Crystal  Space group  Functional  Share of its atoms other than O and H that dissolve or leave as gas at pH 0 and 0 V [%]  Volume of the solids with oxygen that it turns into at pH 0 and 0 V, over its own  Driving force to decompose in water at pH 0 and 0 V [eV per atom]
Chevrel-phase Mo6TlSe8  -  a Pourbaix diagram (r2SCAN, with tabulated energies of ions and oxides)  20  0.0  0.26
Mo3InSe3  No. 176  a Pourbaix diagram (r2SCAN, with tabulated energies of ions and oxides)  36  0.0  0.54
CuMo3Se3  P63/m  a Pourbaix diagram (r2SCAN, with tabulated energies of ions and oxides)  26  0.0  0.49